Calculated properties

Q: What does SevenNet-0 (machine-learned potential) give for Mg2SiTe3Se (Cm) (remark: doubtful: it relaxed to a cell whose proportions differ from the given one's by over 8%)?
A: The Hill-averaged shear modulus G_H is 9.25 GPa, the Young's modulus (Voigt–Reuss–Hill average) is 24.49 GPa, the frequency of the highest optical mode at Γ in the computed cell is 389.6 cm^-1, the mixing energy relative to Mg2SiSe4 and Mg2SiTe4 in the I-42m structure is -1.588 meV/atom, the Poisson's ratio (Voigt–Reuss–Hill average) is 0.323 and the longitudinal wave speed c_L in a polycrystal is 2.997 km s⁻¹.

Q: What does HSE06+D3(BJ) give for 1T-tantalum ditelluride (P-3m1, No. 164)?
A: The theoretical electronic band gap is 0.00 eV.
Measurements on TaTe2 (C2/m) find a band gap of 0 eV (metallic, no gap).

Task: estimate the r2SCAN result for AlGa2PAs2 (Cm, No. 8).
Answer: atomic volume 21.9 Å^3/atom

Task: estimate the r2SCAN result for wurtzite cadmium sulphide (P63mc, No. 186) (-1% uniaxial strain along [1-100]) (remark: without LO-TO splitting).
Answer: highest optical phonon frequency at Γ 298 cm^-1
Experiment gives CdS (F-43m) a highest zone-centre phonon of 246 cm⁻¹ (film, 4.1 nm, 100 K, in situ resonant Raman).

Q: What does SevenNet-l3i5 (machine-learned potential) give for SnNi2O4 (Fd-3m, No. 227) (remark: not the ground state)?
A: The lowest optical phonon frequency at Γ (imaginary shown as negative) is 120.8 cm^-1.

Q: What does PBEsol give for Ba4CaSe3S2 (Cm, No. 8) (on the lattice of CaPb4Se3S2)?
A: The lowest optical phonon frequency at Γ (imaginary shown as negative) is 48.73 cm^-1, the ε_∞ (isotropic average) is 6.208 and the static refractive index n(0) averaged over directions is 2.492.

Task: estimate the HISS result for Al5Cu3 (Fmm2, No. 42).
Answer: theoretical electronic band gap 0.00 eV

Q: What does MACE-MPA-0 (machine-learned potential) give for RbHI2 (I4/mcm) (on the lattice of CsHI2)?
A: The lowest optical phonon frequency at Γ (imaginary shown as negative) is 13.00 cm^-1.